Calculated properties

Calculations on Sn3SSe5 (R3) (+1.2% shear strain between [1-100] and [11-20]) with HSE06+D3(BJ) yield a calculated band gap of 1.38 eV. When unstrained Sn3SSe5 (alloy, P-3m1) is measured, the optical gap is 1.41 eV (300 K, piezoreflectance).
With LAK, we obtain for NbRh3Cd2 (P4/mmm) a calculated band gap of 0.00 eV.
Calculations on Mg3HgS4 (P-43m) (-1.5% uniaxial strain along [001]) with MS0 yield a calculated band gap of 2.44 eV.
Calculations on TaPd2Ni (P4/mmm) ((001) biaxial strain, ε = -3.6%) with HSE06 hybrid DFT yield a calculated band gap of 0.00 eV.
With HSE06 hybrid DFT, we obtain for SrYPb4 (I-4m2) a calculated band gap of 0.00 eV.
Calculations on BeZnSeTe (P3m1) (pressurized to 0.5 GPa) with DD-RSH-CAM yield a calculated band gap of 2.64 eV.
With HSE06 hybrid DFT, we obtain for Ba2SrAs2 (P-3m1) (+0.75% biaxial strain in the (0001) plane) a calculated band gap of 0.90 eV.
With HSE06 hybrid DFT, we obtain for In3AlP3Sb (R3m) a calculated band gap of 1.00 eV.
With HSE06 hybrid DFT, we obtain for ZrNi5As (P4/mmm) a calculated band gap of 0.00 eV.
With HSE06 hybrid DFT, we obtain for Ta (Im-3m) (-1.2% uniaxial strain along [111]) a calculated band gap of 0.00 eV. When unstrained Ta (Im-3m) is measured, the band gap is 0 eV (a metal, no gap).
With DFT-LDA, we obtain for Pt5Se6Te4 (P3m1) (+0.75% strain applied along the [11-20] axis) a calculated band gap of 0.00 eV.
With HSEsol, we obtain for TiMo2CN2 (Cm) a calculated band gap of 0.00 eV.